Q: What does HSE06 give for ordered Ga$_{0.2}$Al$_{0.8}$P$_{0.4}$As$_{0.6}$ [R3m]?
A: The calculated energy band gap is 1.88 eV.

Q: What does N12 give for ordered In$_{0.6}$Ga$_{0.4}$P$_{0.8}$Sb$_{0.2}$ [R3m] (+1.6% biaxial strain in the (0001) plane) (remark: without LO-TO splitting)?
A: The highest-frequency Γ mode without LO–TO splitting is 359 cm^-1.

Q: What does HSE06 give for Al$_2$InP$_3$ [P3m1] (-0.5% biaxial strain in the (0001) plane)?
A: The calculated energy band gap is 1.91 eV.

Q: What does PBEsol give for MgAg2GeSe4 [I-42m] (remark: doubtful: the gap is so narrow that the bands may be crossed or inverted)?
A: The calculated direct gap E$_g$,dir is 0.087 eV.

Q: What does r²SCAN give for Pb3HgTe4 [Pm]?
A: The V/N is 40.8 A^3/atom.

Q: What does LDA give for MnCa$_2$I$_6$ [P-31m] (remark: doubtful)?
A: The average electron effective mass is 4.99 mₑ.

Task: estimate the r²SCAN+rVV10 result for Al$_2$Ni$_4$ZrY [P-6m2] (on the lattice of ScZrNi4Al2).
Answer: density of electronic states g(E) within roughly 0.2 eV on either side of the Fermi level 0.683 states/eV per atom

Task: estimate the r²SCAN result for InTlCuAgS$_4$ [I-4].
Answer: V/N 23.4 A^3/atom

Q: What does PET-OMAD-S (machine-learned potential) give for Bi$_2$Ni [C2/m] (at 0.5 GPa)?
A: The lowest ω$_{opt}$(Γ) (< 0 if imaginary) is 55.00 cm^-1.

Experimentally, BeBr2 (Ibam) has a volume of 26.77 Å³/atom (diffraction).
Task: estimate the rev-vdW-DF2 result for alpha-BeBr$_2$.
Answer: V/N 26.0 A^3/atom

Task: estimate the PBEsol result for Al$_3$Cu$_3$Rh$_2$ [P-62m].
Answer: V/N 13.4 A^3/atom

Q: What does r²SCAN give for NbVC$_2$ [P-6m2]?
A: The resistivity ρ at 300 K is 25.9 μΩ·cm.